DFT results

Task: estimate the PET-OMAD-S (machine-learned potential) result for SrHg4S5 (space group R-3m) (remark: without LO-TO splitting).
Answer: highest-frequency Γ mode without LO–TO splitting 252 cm-1

Task: estimate the PET-MAD-S 1.6 (machine-learned potential) result for cubic BaTiO3 (space group Pm-3m) (-2.4% biaxial strain in the (001) plane) (remark: without LO-TO splitting).
Answer: highest-frequency Γ mode without LO–TO splitting 491 cm-1
Measurements on unstrained BaTiO3 (tetragonal perovskite, P4mm) find a highest zone-centre phonon of 520 cm⁻¹ (powder, 300 K, Raman spectroscopy).

Task: estimate the PET-OMat-S (machine-learned potential) result for ordered Hf<sub>0.5</sub>Zr<sub>0.5</sub>N (space group C2/m) (remark: without LO-TO splitting).
Answer: highest-frequency Γ mode without LO–TO splitting 625 cm-1

Task: estimate the PET-OMat-S (machine-learned potential) result for intermetallic MnZn (space group Pm-3m) (remark: without LO-TO splitting).
Answer: highest-frequency Γ mode without LO–TO splitting 225 cm-1

Q: What does rigid-ion Morse (force field) give for ordered Sn<sub>0.25</sub>Si<sub>0.75</sub>O<sub>2</sub> (space group C2) (remark: without LO-TO splitting)?
A: The highest-frequency Γ mode without LO–TO splitting is 1057 cm-1.

Q: What does SevenNet-l3i5 (machine-learned potential) give for Sr2HfTiO6 (space group I4/m) (remark: without LO-TO splitting)?
A: The highest-frequency Γ mode without LO–TO splitting is 797 cm-1.

Q: What does PET-MAD-S 1.6 (machine-learned potential) give for VMoZn6 (space group P4/mmm) (remark: without LO-TO splitting)?
A: The highest-frequency Γ mode without LO–TO splitting is 269 cm-1.

Q: What does PET-OMat-S (machine-learned potential) give for CdHgSe2 (space group P-4m2) (remark: without LO-TO splitting)?
A: The highest-frequency Γ mode without LO–TO splitting is 165 cm-1.

Q: What does PBEsol give for aluminum(III) oxide (Al<sub>2</sub>O<sub>3</sub>) (space group R-3) (+1% strain applied along the [0001] axis) (remark: without LO-TO splitting)?
A: The highest-frequency Γ mode without LO–TO splitting is 721 cm-1.
As measured, unstrained Al2O3 (corundum, R-3c) has a highest zone-centre phonon of 751 cm⁻¹ (ceramic, Raman backscattering).

Task: estimate the PBE result for CaTiO3 (space group P4mm) (remark: without LO-TO splitting).
Answer: highest-frequency Γ mode without LO–TO splitting 716 cm-1

Q: What does MACE-MPA-0 (machine-learned potential) give for ordered Ta<sub>0.25</sub>Nb<sub>0.75</sub>C (space group C2/m) (remark: without LO-TO splitting)?
A: The highest-frequency Γ mode without LO–TO splitting is 674 cm-1.

Q: What does PBEsol give for Br<sub>2</sub>CaH<sub>12</sub>O<sub>6</sub> (space group P321) (-0.5% strain applied along the [0001] axis) (remark: without LO-TO splitting)?
A: The highest-frequency Γ mode without LO–TO splitting is 3513 cm-1.

Q: What does vdW-DF-C09 give for TaTe2 (space group P63/mmc) (remark: without LO-TO splitting)?
A: The highest-frequency Γ mode without LO–TO splitting is 217 cm-1.

Q: What does rev-vdW-DF2 give for MgPb<sub>2</sub>S<sub>2</sub>Se (space group P-3m1) (+2% biaxial strain parallel to (0001)) (remark: doubtful; without LO-TO splitting)?
A: The highest-frequency Γ mode without LO–TO splitting is 313 cm-1.

Q: What does PBE+D3(BJ) give for indium(II) sulfide (InS) (space group C2/m) (-0.5% biaxial strain parallel to (001)) (remark: without LO-TO splitting)?
A: The highest-frequency Γ mode without LO–TO splitting is 292 cm-1.
In experiments on unstrained InS (Pnnm), the highest zone-centre phonon is 317.6 cm⁻¹ (single crystal, 300 K, Raman scattering).

Task: estimate the PBE result for Sc<sub>3</sub>Al<sub>2</sub>GaN<sub>6</sub> (scandium aluminum gallium nitride) (space group R3) (remark: without LO-TO splitting).
Answer: highest-frequency Γ mode without LO–TO splitting 660 cm-1

Task: estimate the PET-OMAD-S (machine-learned potential) result for BiGaS<sub>3</sub> (bismuth gallium sulfide) (space group R3c) (remark: without LO-TO splitting).
Answer: highest-frequency Γ mode without LO–TO splitting 318 cm-1

Task: estimate the MACE-MPA-0 (machine-learned potential) result for Mg<sub>3</sub>Zr<sub>2</sub>O<sub>7</sub> (magnesium zirconium oxide) (space group I4/mmm) (remark: without LO-TO splitting).
Answer: highest-frequency Γ mode without LO–TO splitting 842 cm-1

Q: What does MACE-MPA-0 (machine-learned potential) give for CrReS6 (space group P4/m) (remark: without LO-TO splitting)?
A: The highest-frequency Γ mode without LO–TO splitting is 375 cm-1.

Q: What does SevenNet-l3i5 (machine-learned potential) give for In<sub>2</sub>GaAlS<sub>6</sub> (indium gallium aluminum sulfide) (space group P-6m2) (remark: without LO-TO splitting)?
A: The highest-frequency Γ mode without LO–TO splitting is 420 cm-1.

Q: What does r²SCAN give for TaC (space group F-43m) (+6.75% shear strain between [001] and [110]) (remark: without LO-TO splitting)?
A: The highest-frequency Γ mode without LO–TO splitting is 635 cm-1.

Task: estimate the LDA result for AsBrZn<sub>2</sub> (space group R3m) (remark: without LO-TO splitting).
Answer: highest-frequency Γ mode without LO–TO splitting 279 cm-1

Q: What does PET-OMat-S (machine-learned potential) give for antiperovskite Fe<sub>3</sub>GaN (remark: without LO-TO splitting)?
A: The highest-frequency Γ mode without LO–TO splitting is 582 cm-1.

Task: estimate the PBEsol result for PbSeSnTe (space group R3m) (-3.6% biaxial strain in (0001), no Poisson relaxation) (remark: without LO-TO splitting).
Answer: highest-frequency Γ mode without LO–TO splitting 134 cm-1

Task: estimate the SevenNet-0 (machine-learned potential) result for indium orthophosphate (InPO<sub>4</sub>) (space group P3<sub>1</sub>21) (remark: without LO-TO splitting).
Answer: highest-frequency Γ mode without LO–TO splitting 1071 cm-1

Task: estimate the PBE+U result for Tl<sub>2</sub>LiFeF<sub>6</sub> (thallium lithium iron fluoride) (space group P-3m1) (remark: without LO-TO splitting).
Answer: highest-frequency Γ mode without LO–TO splitting 577 cm-1

Task: estimate the r²SCAN result for Ba<sub>2</sub>ZrTiO<sub>6</sub> (barium zirconium titanium oxide) (space group Fm-3m) (+2% biaxial strain parallel to (001)) (remark: without LO-TO splitting).
Answer: highest-frequency Γ mode without LO–TO splitting 757 cm-1

Task: estimate the PBEsol result for GeMg<sub>4</sub>O<sub>8</sub>Si (space group F-43m) (remark: without LO-TO splitting).
Answer: highest-frequency Γ mode without LO–TO splitting 780 cm-1

Task: estimate the PBE+D3(BJ) result for α-caesium lead triiodide (at 1 GPa) (remark: without LO-TO splitting).
Answer: highest-frequency Γ mode without LO–TO splitting 93 cm-1

Q: What does SevenNet-l3i5 (machine-learned potential) give for Ge3Si11 (space group R3m) (remark: without LO-TO splitting)?
A: The highest-frequency Γ mode without LO–TO splitting is 443 cm-1.

Task: estimate the SevenNet-l3i5 (machine-learned potential) result for Li<sub>2</sub>Zn<sub>2</sub>GaSb (lithium zinc gallium antimonide) (space group Pm) (remark: without LO-TO splitting).
Answer: highest-frequency Γ mode without LO–TO splitting 283 cm-1

Task: estimate the SevenNet-0 (machine-learned potential) result for rock-salt ScSb (space group Fm-3m) (+2% uniaxial strain along [001], other dimensions held) (remark: without LO-TO splitting).
Answer: highest-frequency Γ mode without LO–TO splitting 134 cm-1